Q: What does r²SCANh give for tetragonal Zn2SnS4 (space group I-42m, #121)?
A: The static dielectric constant is 8.3.

Task: estimate the HSEsol result for monoclinic Zn3TeSe2 (space group Cc, #9).
Answer: static dielectric constant 9.4

Q: What does r²SCANh give for tetragonal CaMg3SiN4 (space group I4_1/a, #88)?
A: The static dielectric constant is 13.9.

Task: estimate the r²SCAN, with HSE06's ε∞ result for NiWO4 (space group P2/c).
Answer: static dielectric constant 15.0
In the lab, NiWO4 (P2/c) shows a static permittivity of 19.7 (298 K, epsilon33 component, 5-500 kHz).

Q: What does r²SCANh give for orthorhombic Ca3Sn2O7 (space group Cmc2_1, #36)?
A: The static dielectric constant is 13.1.

Q: What does r²SCAN+U give for hexagonal Cs3VF8 (space group P6_3mc, #186)?
A: The static dielectric constant is 8.6.

Q: What does r²SCANh give for garnet-type Ca3Ga2Ge3O12?
A: The static dielectric constant is 9.7.

Q: What does r²SCANh give for GaGeO3 (space group P-31m)?
A: The static dielectric constant is 8.7.

Task: estimate the HSEsol result for zinc-blende CdTe (space group F-43m).
Answer: static dielectric constant 10.0
Experimentally, it has a static permittivity of 10.2 (zincblende, 300 K).

Task: estimate the r²SCAN+U, with HSE06's ε∞ result for BaMn2O4 (space group Pbcm).
Answer: static dielectric constant 13.0

Task: estimate the r²SCANh result for triclinic LiNb2O5 (space group P1, #1).
Answer: static dielectric constant 27.2

Q: What does r²SCAN+U give for Zn4V2O9 (space group P21)?
A: The static dielectric constant is 12.8.

Task: estimate the r²SCAN, with HSE06's ε∞ result for monoclinic Ca2FeNbO6 (space group P2_1/c, #14).
Answer: static dielectric constant 54.4
In the lab, Ca(Fe0.5Nb0.5)O3 (alloy) shows a static permittivity of 36.8 (ceramic, at 8.2 GHz).

Task: estimate the r2SCAN result for tetragonal HfSiO4 (space group I4_1/amd, #141).
Answer: static dielectric constant 11.6
When it is measured, the static permittivity is 9.71 (powder, LCR meter at 1 MHz).

Q: What does r²SCANh give for monoclinic HgWO4 (space group C2/c, #15)?
A: The static dielectric constant is 11.8.

Task: estimate the r²SCANh result for tetragonal CuAlGeSe4 (space group I-4, #82).
Answer: static dielectric constant 9.4